Computed values

r2SCAN+rVV10 predicts that AuSbS (Pnma) has a density of 7.52 g/cm³, an energy above competing phases of 233 meV/atom, a cohesive energy of 3.18 eV/atom and a states at Fermi level of 0.08 per eV per atom.
PBEsol, Reuss's bound at 300 K predicts that Ni2LaP2 (I4/mmm, no. 139) has a Reuss bulk modulus at 300 K by PBEsol of 118.6 GPa.
DFT (r2SCAN) predicts that Cs2PdAs2 (Cmcm) has a lattice thermal conductivity along a at 300 K by the Boltzmann equation in r2SCAN of 0.54 W/(m K), a lattice thermal conductivity along b at 300 K by the Boltzmann equation in r2SCAN of 0.39 W/(m K), a lattice thermal conductivity along c at 300 K by the Boltzmann equation in r2SCAN of 0.85 W/(m K), a free path beyond which half of the heat is carried at 300 K by the Boltzmann equation in r2SCAN of 7.2 nm, a mean lattice thermal conductivity with one isotope of each element at 300 K by the Boltzmann equation in r2SCAN of 0.60 W/(m K) and a share of the heat-carrying phonons' scattering that is by four-phonon collisions at 300 K by the Boltzmann equation in r2SCAN of 18.7 %.
DFT (r2SCAN) predicts that K2SrCdSb2 (Pmc21) has a density of 4.26 g/cm³, an energy above competing phases of -14 meV/atom and a cohesive energy of 2.40 eV/atom.
DD-r2SCANH with spin-orbit coupling gives Ga4ZnAs4S (R3m, no. 160) a computed band gap of 1.40 eV.
DFT (r2SCAN) predicts that ZrAg2TeO6 (R-3, no. 148) has a density of 7.18 g/cm³, an energy above competing phases of 3 meV/atom and a cohesive energy of 4.66 eV/atom.
DFT (r2SCAN) gives the (20-1) facet of GaNi2Y4Ge4 (C2/m, no. 12) (nonmagnetic calculation) a work function of 3.88 eV.
r2SCAN, intrinsic part, bands filled at 300 K gives CuHf2Si2 (C2/m, no. 12) a spin Hall conductivity in r2SCAN with the spin along its own flow of 220 ħ/e S/cm and a spin Hall conductivity in r2SCAN of -351 ħ/e S/cm.
r2SCAN+rVV10 gives FeMnP2 (Pmc21, no. 26) a largest atomic moment of 2.00 μB, a magnetisation of 0.00 T, a size of the spin polarisation at Fermi level of 0.00 % and a lead of parallel spins over the best other order of -61 meV per magnetic atom.
AMSET without the carriers' screening of phonons (r2SCAN's bands fitted to HSE06's, with spin-orbit coupling) predicts that CuGa3As2Te2 (P-4m2) has a Seebeck coefficient with 10¹⁹ holes per cm³ at 900 K by AMSET of 422 μV/K, a rate at which polar phonons scatter holes in the pure crystal at 900 K of 52.6 per ps and a share of polar phonons in the pure crystal's scattering of holes at 900 K of 79 %.
DFT (r2SCAN) gives the (100) surface of K2BaSnTe4 (I-42m) a surface energy of 0.24 J/m².
DFT (r2SCAN) predicts that Nb4GaC3 (P63/mmc) has a density of 7.69 g/cm³, an energy above competing phases of -12 meV/atom, a cohesive energy of 7.09 eV/atom and a states at Fermi level of 0.28 per eV per atom.
hybrid DFT (HSE06) predicts that AgClF (P21/c) has a computed band gap of 1.83 eV.
DFT (r2SCAN) gives HfLa4N5 (I4, no. 79) a least plasma energy over polarisations of 2.51 eV, a ratio of the second-greatest to the greatest of the three principal plasma energies of 0.80, a share of sunlight that a flat surface absorbs of 72 %, a transmittance of daylight through a film 10 nm thick of 70 %, a plasmonic quality −ε1/ε2 at 633 nm of 0.00 and a reflectance at 633 nm of 20 %.
DFT (r2SCAN) gives stannite ZnCu2GeTe4 (temperature: 300) (remark: without scattering by electrons) a lattice thermal conductivity in its best direction at 300 K by the Boltzmann equation in r2SCAN of 10.73 W/(m K), a mean lattice thermal conductivity with one isotope of each element at 300 K by the Boltzmann equation in r2SCAN of 10.46 W/(m K), a lattice thermal conductivity along a at 300 K by the Boltzmann equation in r2SCAN of 10.73 W/(m K), a lattice thermal conductivity along b at 300 K by the Boltzmann equation in r2SCAN of 10.73 W/(m K) and a lattice thermal conductivity along c at 300 K by the Boltzmann equation in r2SCAN of 9.15 W/(m K). Experimentally, it has a thermal conductivity of 3.8 W/(m K) (295 K, less the electrons' part, room-temperature lattice conductivity).
the bands' velocities (r2SCAN, with PBEsol's spin-orbit correction) gives Zr2HfN (Cmc21, no. 36) a plasma energy in r2SCAN of 2.46 eV.
DFT (r2SCAN) predicts that the (114) facet of Au4Ag4Ba3 (Immm, no. 71) has a surface energy of 0.55 J/m².
DFT (r2SCAN) gives AgOF (P21/c, no. 14) a density of 5.91 g/cm³, an energy above competing phases of 214 meV/atom and a cohesive energy of 2.76 eV/atom.
a constant relaxation time in r2SCAN with spin-orbit coupling gives Ga2BaAs2 (P2/m, no. 10) (temperature: 600) a Seebeck coefficient without doping at 600 K of -34 μV/K.
at 0 K, r2SCAN predicts that Cu4SO4Te (P213, no. 198) has a largest clamped Pockels coefficient r of 5.07 pm/V, a clamped n³r over the permittivity along the field in the best direction of 7.62 pm/V and a largest clamped n³r of 111.1 pm/V.
r2SCAN+rVV10 predicts that GaSr2GeP (P21/m, no. 11) has a net moment of 0.00 μB per atom.
r2SCAN's bands fitted to HSE06's (with spin-orbit coupling) gives tristrontium aluminate (C2/c, no. 15) (temperature: 900, bands: hse06, carriers: electrons, doping: 19) a band gap of the bands used, in HSE06 with spin-orbit coupling of 5.07 eV.
DFT (r2SCAN) predicts that the (011) facet of Zn2RaO3 (Immm, no. 71) has an ionization potential of 3.61 eV.
hybrid DFT (HSE06) gives lithium aluminum disulfide (Pna21, no. 33) a computed band gap of 5.34 eV.